Calculated properties

With GGA-PBEsol, we obtain for GeSi3O8 [Cmmm, orthorhombic] (remark: without LO-TO splitting) a highest zone-center phonon of 900 cm-1. Calculations on NiZnSn2 [P-3m1] (at 7.5 GPa) with GGA-PBEsol (remark: without LO-TO splitting) yield a highest zone-center phonon of 276 cm-1. Calculations on CdZnSeTe [R3m, rhombohedral] with PET-MAD-S 1.6 (machine-learned potential) (remark: without LO-TO splitting) yield a highest zone-center phonon of 203 cm-1. With GFN1-xTB (tight binding), we obtain for ZrTi3O8 [Cmmm] (remark: without LO-TO splitting) a highest zone-center phonon of 685 cm-1. Calculations on hexagonal GeSb4Te7 [P-3m1] with rVV10 (remark: without LO-TO splitting) yield a highest zone-center phonon of 159 cm-1. With GGA-PBEsol, we obtain for Cd2C [Fm-3m, cubic] (remark: without LO-TO splitting) a highest zone-center phonon of 166 cm-1. With PBE+D3(BJ), we obtain for InGa3Se3S [P3m1, trigonal] (+1.5% uniaxial strain parallel to [0001]) (remark: without LO-TO splitting) a highest zone-center phonon of 300 cm-1. With PET-OMAD-S (machine-learned potential), we obtain for wurtzite InSb [P63mc] (+1.5% uniaxial strain along [1-100]) (remark: without LO-TO splitting) a highest zone-center phonon of 172 cm-1. In experiments on unstrained InSb (zincblende, F-43m), the highest zone-centre phonon is 179.6 cm⁻¹ (300 K, polarized micro-Raman). Calculations on In2AsP [P-4m2, tetragonal] (-1.2% (001) biaxial strain) with GFN1-xTB (tight binding) (remark: without LO-TO splitting) yield a highest zone-center phonon of 331 cm-1. Calculations on SiGe [Pmna, orthorhombic] (-2% (001) biaxial strain) with PET-MAD-S 1.6 (machine-learned potential) (remark: without LO-TO splitting) yield a highest zone-center phonon of 502 cm-1. When Si0.5Ge0.5 (diamond-type random alloy, Fd-3m) is measured, the highest zone-centre phonon is 490 cm⁻¹ (film, 300 K, Raman scattering). With PET-OMat-S (machine-learned potential), we obtain for Sc2ZnPb [P4/mmm, tetragonal] (+1.5% uniaxial strain parallel to [100]) (remark: without LO-TO splitting) a highest zone-center phonon of 215 cm-1. With MACE-MPA-0 (machine-learned potential), we obtain for Ba4Te3Se [Pm-3m, cubic] (remark: without LO-TO splitting) a highest zone-center phonon of 101 cm-1.